Q: What does DFT-LDA give for Nb2PtCu in P4/mmm, no. 123?
A: The electronic density of states near the Fermi level (within about 0.2 eV) is 1.109 states/eV per atom.

Q: What does PBEsol+U give for Hg7S5Se2 in I-4m2, no. 119 (keeping the Cd7S5Se2 lattice)?
A: The calculated bandgap energy is 0.00 eV.

Q: What does DFT-LDA give for In2GaAs3 in I-4m2, no. 119?
A: The mean atomic volume is 25.6 A^3/atom.

Task: estimate the DFT (PBE) result for PtNi3Si4 in Pmc21, no. 26 (+1% uniaxial deformation along [100]).
Answer: a-axis lattice constant 3.423 Å, unit-cell parameter b 11.46 Å, unit cell dimension c 5.312 Å, crystal density 7.708 g/cm^3, mean nearest-neighbour distance 2.318 Å and shortest Ni nearest-neighbour distance 2.287 Å

Task: estimate the MS2 result for W3Ge2Si4 in Fmm2 (remark: doubtful).
Answer: electronic density of states near the Fermi level (within about 0.2 eV) 0.113 states/eV per atom

Q: What does DFT (PBE) give for Li2LuCl5 in I4/m, no. 87 (-1.5% uniaxial deformation along [110])?
A: The calculated smallest direct gap is 4.888 eV.

Task: estimate the DFT (PBEsol) result for CaAgPO4 in Cmcm.
Answer: electron band mass 0.42 mₑ

Task: estimate the rigid-ion Morse (force field) result for ilmenite zinc metastannate (remark: without LO-TO splitting).
Answer: highest Γ-point phonon frequency 756 cm^-1

Task: estimate the HSE06@PBE result for rutile germanium dioxide in P42/mnm, no. 136.
Answer: calculated bandgap energy 3.42 eV
Measurements on it find a band gap of 4.68 eV (rutile, 10 K, optical absorption).

Q: What does r2SCAN meta-GGA give for HgTe in P3221?
A: The mean atomic volume is 32.8 A^3/atom.
Experimentally, HgTe (F-43m) has a volume of 34.01 Å³/atom (diffraction).

Q: What does HSE06 hybrid DFT give for HgZnSe2 in P63mc?
A: The calculated smallest direct gap is 0.421 eV.

Task: estimate the PBE+U result for NaV2F7 in Cmmm, no. 65.
Answer: net magnetization 0.00 μB per atom